DFT results

Within r2SCAN+rVV10, UTaO5F (P2_1/m) is found to have a mass density of 7.14 g/cm³, an energy relative to competing phases of 108 meV/atom and an atomisation energy per atom of 6.85 eV atom⁻¹. Within our DFT code (PBE), the Cu3Rh-covered rhodium (111) slab strained by −1% is found to have a mean d-band energy of -2.14 eV, a minimum exchange energy with the second layer of 0.25 eV, an ORR overpotential of 1.47 V and an overpotential for the hydrogen evolution reaction of 0.36 V. the Se impurity in 1.9-µm-thick silicon with a doping concentration of 2 × 10¹⁴ cm⁻³ was studied in VASP (PBE, full mesh), where its log10 dark current equals -16.6 A/cm². Within rev-vdW-DF2, chalcopyrite ZnSiP2 (I-42d) is found to have a formation energy per atom of -0.33 eV atom⁻¹. When it is measured, the formation enthalpy is -123.9 kJ/mol. Within PBE, the +2%-strained H2P–Si–Si(O)–Br dimer configuration is found to have a strain and crowding energy E_strain+crowding of 0.77 eV per dimer and an ionization energy of 5.18 eV. Within r2SCAN, the (110) surface of Sc5CO4 (I4/m) is found to have a surface energy γ of 1.45 J/m^2. Within r2SCAN, BeSiN2 (Pna21) is found to have a formation energy per atom of -1.37 eV atom⁻¹. ordered Ba0.25Ca0.75Te (R-3m) was studied in r2SCAN+rVV10, where its V/N equals 34.6 Å3/atom. Within PBE, YRe2 (P63/mmc) is found to have a magnetic moment per atom of 0.00 μB per atom. Zr2Nb2Pb2C3 (P-3m1) (no spin) was studied in r2SCAN+rVV10, where its mass density equals 8.91 g/cm³, its atomisation energy per atom equals 6.71 eV atom⁻¹ and its DOS at the Fermi level equals 0.316 per eV per atom. rhombohedral CrCl3 was studied in r2SCAN+rVV10, where its exfoliation energy equals 12.9 meV/Å². Y3Pd (Pnma) was studied in r2SCAN, where its formation energy per atom equals -0.48 eV atom⁻¹. Within r2SCAN, RhTe (rhodium telluride) (R-3m) is found to have a magnetic moment per atom of 0.00 μB per atom. Within r2SCAN, Li6Sr3Ta2O11 (lithium strontium tantalum oxide) (Pmma) is found to have a V/N of 11.6 Å3/atom. In experiments on it, the volume is 11.71 Å³/atom (298 K, diffraction). Within r2SCAN, a (001)-oriented HfNF surface (P2_1/m) is found to have an ionisation energy of 5.77 eV. Within r2SCAN+rVV10, CaLaI5 (calcium lanthanum iodide) (P2/m) is found to have a V/N of 41.2 Å3/atom. Within PET-MAD, the (10-11) surface of CaRh3B2 (P6/mmm) is found to have a machine learning force field (MLFF) energy of nondissociative N2 adsorption at MLFF-relaxed geometries of -0.90 eV and an E_ads(dissociated N2, adjacent fragments, MLIP//MLIP) of -1.73 eV. antiperovskite Fe3SnC was studied in r2SCAN, where its magnetic moment per atom equals 0.00 μB per atom. ZnTe, doped with 10^17 cm⁻³ P, grown at 700 °C with anion share 0.3 was studied in VASP (PBEsol) (remark: an upper limit), where its base-10 logarithm of the compensating charge per cubic centimeter equals 12. An interstitial H atom in Ir3Ge5Si2 (I4/mmm) was studied in r2SCAN, where its binding energy of a single interstitial H atom equals -1.20 eV, its change in cell volume induced by one extra hydrogen atom equals 6.7 Å³ and its total magnetic moment of the cell with one extra H atom relative to the pristine cell equals 0.00 Bohr magnetons. Within PBE, the (011) facet of Li-Ir compound LiIr3 (Imm2) is found to have a surface energy γ of 2.08 J/m^2. Within r2SCAN, LiOH·H2O (C2/m) is found to have a formation energy per atom of -1.36 eV atom⁻¹. As measured, it has a formation enthalpy of -188.77 kcal/mol for LiOH(H2O) (single crystal, 298 K). Ca2CdAs2 (calcium cadmium arsenide) (Cmc2_1) was studied in r2SCAN, where its V/N equals 25.5 Å3/atom. Experiment gives it a volume of 25.44 Å³/atom (296 K, diffraction). AgAlO2 (Pna21) was studied in r2SCAN+rVV10, where its mass density equals 5.51 g/cm³, its energy relative to competing phases equals 103 meV/atom and its atomisation energy per atom equals 5.27 eV atom⁻¹. Within our DFT code (PBE), HfN on nitride planes Al·Al·Al·Al·Al·Al·Al·Al·Al·Al on GaN at −2% strain, In in channel plane 4 (remark: planes in order from the GaN) is found to have a minimum buckling height of the nitride planes of 0.60 Å, a depth of the two-dimensional electron system (2DES) of 7.97 Å and a subband level spacing ΔE_sub of 1.12 eV. the Ni-In-Ga compound Ni2InGa2 (P-3m1) was studied in r2SCAN, where its magnetic moment per atom equals 0.00 μB per atom. Within HSE (33% exact exchange) defect energies in mass action, CuI–CuBr mixed crystal with 20% CuBr and S impurities at a density of 10^16.5 cm⁻³ (growth conditions: 350 °C, anion share 0.74) is found to have a log10 of the free hole concentration p in cm⁻³ of 19.83, a base-10 logarithm of the compensating charge per cubic centimeter of 14.22, a solid solubility as log10(atoms/cm³) of 18.16 and a thermodynamic supersaturation of -0.205 eV. The (100) facet of Y2NiBr (yttrium nickel bromide) (Pnma) was studied in r2SCAN+rVV10, where its electron work function equals 3.62 eV. MgCd5As2Cl6 (P-3m1) was studied in HSE06, where its computed lowest direct bandgap equals 2.82 eV. cubic AgIn5S8 was studied in r2SCAN, where its magnetic moment per atom equals 0.00 μB per atom. Within r2SCAN, RhVO4 (rhodium vanadium oxide) (I4_1md) is found to have a formation energy per atom of -1.83 eV atom⁻¹. Within r2SCAN, the Mg-Rh-Tl-Sn compound Mg3Rh8Tl4Sn3 (R-3m) is found to have a formation energy per atom of -0.37 eV atom⁻¹.